First-principles data

Q: What does HSEsol give for half-Heusler TiPtGe (space group F-43m)?
A: The volume is 17.0 Å³ per atom.

Task: estimate the r²SCAN result for tungsten aluminum silicide (WAlSi) (space group Fdd2, no. 43).
Answer: volume 14.2 Å³ per atom

Q: What does r²SCAN+rVV10 give for Bi3Se2 (space group R-3m)?
A: The volume is 30.0 Å³ per atom.

Q: What does optB86b-vdW give for AsBiTe<sub>3</sub> (space group P2<sub>1</sub>/m, no. 11)?
A: The volume is 32.7 Å³ per atom.

Q: What does r²SCAN give for CsIn<sub>3</sub>Pb intermetallic (space group Cmcm, no. 63)?
A: The volume is 34.2 Å³ per atom.

Q: What does r²SCAN give for Ho5PS4 (space group I4/m)?
A: The volume is 20.9 Å³ per atom.

Q: What does r²SCAN+U give for scandium vanadium oxide (Sc<sub>3</sub>VO<sub>6</sub>) (space group Ibca, no. 73)?
A: The volume is 11.5 Å³ per atom.

Q: What does r²SCAN give for Hf2O (space group P-31m)?
A: The volume is 15.3 Å³ per atom.

Task: estimate the r²SCAN result for Sr2CuGa7 (space group P4mm).
Answer: volume 20.2 Å³ per atom

Task: estimate the r²SCAN result for MnFeSn intermetallic (space group P-3m1, no. 164).
Answer: volume 15.6 Å³ per atom

Task: estimate the r²SCAN result for FNbO<sub>4</sub>Zr (space group P222<sub>1</sub>, no. 17).
Answer: volume 13.3 Å³ per atom

Task: estimate the r²SCAN result for CsIr2P2 (space group I4/mmm).
Answer: volume 22.5 Å³ per atom

Q: What does optB88-vdW give for DyICl2 (space group Cmcm)?
A: The volume is 28.0 Å³ per atom.

Q: What does r²SCAN give for Na<sub>3</sub>In<sub>2</sub>Sn intermetallic (space group I4<sub>1</sub>/amd, no. 141)?
A: The volume is 25.5 Å³ per atom.

Q: What does r²SCAN give for LaPtAu<sub>2</sub> intermetallic (space group C2/c, no. 15)?
A: The volume is 21.6 Å³ per atom.

Q: What does HSE give for TeO3 (space group R-3c)?
A: The volume is 11.5 Å³ per atom.
Measurements on it find a volume of 11.35 Å³/atom (diffraction).